Calculated properties

Formula; Symmetry; System; Functional; Remark; Result; lab value
trigonal Fe2La3NaO9; P3c1; -; r²SCAN+U; -; "density 6.28 g/cm3; E_compound − E_competing phases 50 meV per atom"; -
tetragonal CsPb2Cl5; I4/mcm; -; DFT-HSE06; -; theoretical band-gap energy 4.79 eV; optical gap = 4.27 eV (from a direct Tauc plot, at an unstated temperature, by optical absorption, on a thin single-crystal plate)
monoclinic Br2CsFGe; Cm; -; DFT-r2SCAN; -; bulk modulus B0 10 GPa; -
orthorhombic F4H2Ni; Fdd2; -; a study of an altermagnet's splitting in HSE06 (with r²SCAN's k-mesh correction); from a coarse k-mesh; HSE06-calculated average altermagnetic (AM) splitting of opposite-spin bands 0.023 eV; -
tetragonal BeCr2O7; I4_1; -; r²SCAN+U; -; "density 1.38 g/cm3; E_compound − E_competing phases 82 meV per atom"; -
orthorhombic GaNaS2; I222; -; r²SCAN+rVV10; -; magnetic moment 0.00 μ_B/atom; -
CsAuO2; Cmcm; -; DFT-r2SCAN; -; heat of formation -0.90 eV/atom; -
orthorhombic CALYO; Aem2; -; DFT-r2SCAN; -; magnetic moment 0.00 μ_B/atom; -
tetragonal CMn4N2; P4/mmm; -; DFT-r2SCAN; -; magnetic moment 0.04 μ_B/atom; -
monoclinic As2Na2Pd; P2_1/c; -; DFT-r2SCAN; -; "density 5.00 g/cm3; E_coh per atom 2.96 eV/atom"; -
BaPtIn2; Cmcm; -; DFT-r2SCAN; -; "G 25 GPa; E-modulus 64 GPa"; -
monoclinic Mg3O6V2; C2/m; -; r²SCAN+rVV10; -; atomic volume 9.8 Å^3/atom; -
orthorhombic cobalt chromate; Cmcm; start: r²SCAN; DFT (r²SCAN); -; Eg (r2SCAN starting point of G0W0) 0.90 eV; -
orthorhombic CdCrGdS4; Imma; -; DFT-PBE; -; "largest atomic magnetic moment 6.84 μ_B; saturation magnetic polarisation Js 0.29 T"; -
orthorhombic Ba2CoInO5; Imma; -; r²SCAN+U; -; theoretical minimum direct energy gap 1.94 eV; -
orthorhombic LaScSe3; Pnma; -; r²SCANh; -; magnetic moment 0.00 μ_B/atom; -
cubic BiCaLi; F-43m; -; DFT-r2SCAN; -; atomic volume 31.4 Å^3/atom; -
colquiriite-type CaCoF6Li; -; -; DFT-r2SCAN; -; "density 3.49 g/cm3; E_compound − E_competing phases 74 meV per atom; E_coh per atom 4.55 eV/atom"; -
cubic H4MgY3; P-43m; -; DFT-r2SCAN; -; atomic volume 17.4 Å^3/atom; -
tetragonal CFTS; I-42m; -; r²SCAN+rVV10; -; heat of formation -0.47 eV/atom; formation enthalpy = -417.3 kJ/mol, or -0.5406 eV/atom (298.15 K, calorimetry of reaction from binary sulfides)
monoclinic KRb2Te4Tl; Pm; -; r²SCAN+rVV10; -; "density 5.22 g/cm3; E_compound − E_competing phases 14 meV per atom; E_coh per atom 2.69 eV/atom"; -
tetragonal BaBiCs; P4/nmm; -; r²SCAN+rVV10; -; "density 4.93 g/cm3; E_compound − E_competing phases 49 meV per atom; E_coh per atom 2.74 eV/atom"; -
RbLa(O2)2; I-42d; -; DFT-HSE06; -; magnetic moment 0.00 μ_B/atom; -
monoclinic aluminum bromide; P2_1/c; -; r²SCAN+D4; -; "density 3.33 g/cm3; E_compound − E_competing phases 14 meV per atom"; density = 3.2 g/cm³ (given as relative density)